Calculated properties

When AlF3 (Pm-3m) is calculated with GGA-PBEsol (remark: without LO-TO splitting), the highest phonon wavenumber at q = 0 (without LO–TO splitting) is 660 cm-1. When Fe2CoPt2Ir3 (Pmm2, no. 25) is calculated with GGA-PBE, the total magnetic moment per atom is 0.98 μ_B/atom. We ran PET-OMAD-S (machine-learned potential) on VNb2CN2 (P3m1, no. 156) and found that its bulk modulus B0 is 290 GPa. When IrO2 (P42/mnm) is calculated with DFT-LDA, the bulk modulus B0 is 331 GPa. We ran GGA-PBE on a sheet of V2Se3Te (-1.2% biaxial strain in its plane) (remark: doubtful) and found that its work function is 4.92 eV. Experiment gives AlAs (F-43m) a volume of 22.67 Å³/atom (diffraction). When NiAs-type AlAs (P63/mmc) is calculated with GFN1-xTB (tight binding) (remark: doubtful: it relaxed to a cell whose proportions differ from the given one's by over 8%), the cell volume per atom is 16.7 Å³ per atom. In experiments on NaH (Fm-3m), the highest zone-centre phonon is 500.3 cm⁻¹ (powder, zone-centre TO phonon). We ran GGA-PBEsol on B1 NaH (remark: without LO-TO splitting) and found that its highest phonon wavenumber at q = 0 (without LO–TO splitting) is 520 cm-1. We ran HSE03 on Cu2InAlO4 (P2/m, no. 10) and found that its theoretical minimum vertical band gap is 2.400 eV. When Zn5S2Se2Te (R3m, no. 160) is calculated with PET-MAD-S 1.6 (machine-learned potential), the frequency of the lowest Γ-point optical mode (negative values denote imaginary frequencies) is 36.90 cm-1. We ran GW (G0W0@PBE) on Al2InGaO6 (R3, no. 146) and found that its theoretical band-gap energy is 5.15 eV. When VN (P63/mmc, no. 194) (biaxial ε∥ = -1%, (0001) plane) is calculated with GGA-PBEsol, the lattice strain Δd/d0 of the (0001) planes is 0.475 %. When CdZn4Se5 (I-4m2, no. 119) (biaxial ε∥ = -1.2%, (001) plane) is calculated with PET-MAD-S 1.6 (machine-learned potential), the strain energy is 1.576 meV atom⁻¹ and the average of the two in-plane principal stresses (tension taken as positive) is -0.889 GPa. We ran GGA-PBEsol on CuMn2AsSe4 (Cm, no. 8) (biaxial ε∥ = +2%, (001) plane) and found that its largest on-site spin moment is 3.913 Bohr magnetons, its strain energy is 3.159 meV atom⁻¹ and its average of the two in-plane principal stresses (tension taken as positive) is 1.187 GPa. When Ba2LaFe3O9 (P-3m1, no. 164) is calculated with PET-OMat-S (machine-learned potential), the cell volume per atom is 12.7 Å³ per atom. When Fe5Co2Ni3 (P4/mmm, no. 123) is calculated with EAM (force field), the bulk modulus B0 is 140 GPa. When Ni3O4 (Fd-3m) is calculated with GGA-PBE, the cell volume per atom is 9.6 Å³ per atom. When Ag2ClBr (R-3m, no. 166) (biaxial ε∥ = +1.5%, (0001) plane) is calculated with revPBE+D3(BJ), the strain energy is 0.675 meV atom⁻¹ and the average of the two in-plane principal stresses (tension taken as positive) is 0.339 GPa. We ran PBE+D3(BJ) on LiAu2SbI6 (P4/m, no. 83) and found that its cell volume per atom is 34.1 Å³ per atom. Experiment gives PbSnO3 (Fd-3m) at ambient pressure a band gap of 2.8 eV (powder, UV-vis diffuse reflectance). We ran revTPSS on cubic perovskite PbSnO3 (Pm-3m, no. 221) (8 GPa) and found that its theoretical minimum vertical band gap is 2.993 eV. When CdHg2Zn3Te6 (Cm) is calculated with LAK (remark: doubtful: it includes the strain energy of another functional's geometry), the heat of formation is -0.36 eV/atom. In experiments on BiScO3 (C2), the volume is 13.73 Å³/atom (diffraction). When BiScO3 (P4mm, no. 99) is calculated with GGA-PBE, the cell volume per atom is 14.9 Å³ per atom. When PbZrO2Se (P4/mmm, no. 123) (7.5 GPa) is calculated with HSE06@PBE, the theoretical minimum vertical band gap is 1.302 eV. We ran GGA-PBEsol on LaPbAlTiO6 (F-43m, no. 216) (uniaxially strained by +3% along [001], zero transverse strain) and found that its mean NN distance is 2.081 Å, its shortest Ti–neighbor distance in the first coordination shell is 1.947 Å and its longest Ti bond length in the first coordination shell is 1.995 Å. We ran GGA-PBEsol on Sn4Si4C5Ge3 (Pm) and found that its density of states within about 0.4 eV of the Fermi energy is 0.156 states/eV per atom.